DFT results

crystal & symmetry & system & functional & remark & result & experiment \\
\hline
Li₂TiF₆ (lithium hexafluorotitanate) & P3̄1m, trigonal & - & rev-vdW-DF2 & - & calculated smallest direct gap 4.681 eV & - \\
L11 PtCu & - & at 6 GPa & HSE06 & - & lowest optical phonon at the zone centre (negative if imaginary) 112.3 cm⁻¹ & - \\
Rh₂AgCu₃ & P4/mmm, tetragonal & - & HSE06 & doubtful & formation energy 0.08 eV/atom & - \\
GaAlP₂ & R3m, rhombohedral & - & HSE12s & - & volume 20.4 Å³/atom & - \\
VSn & R3̄m, rhombohedral & - & WC & doubtful: it includes the strain energy of another functional's geometry & energy relative to the P6/mmm structure 366.5 meV/atom & - \\
α-PbO2-type stannic oxide & Pbcn, orthorhombic & - & PET-OMAD-S (machine-learned potential) & - & volume 11.9 Å³/atom & SnO2 (P42/mnm): volume = 11.91 Å³/atom (diffraction) \\
MgV₂O₆ (magnesium metavanadate) & C2/m, monoclinic & under biaxial strain of -1.6% in the (001) plane & r²SCAN & doubtful: this method may have relaxed the cell to another structure than the given one; without LO-TO splitting & highest zone-center phonon 1019 cm-1 & unstrained MgV2O6 (C2/m): highest zone-centre phonon = 925 cm⁻¹ (powder, Raman) \\
KMg₂InSe₂S₂ & Fmm2, orthorhombic & - & r²SCAN & - & volume 27.4 Å³/atom & - \\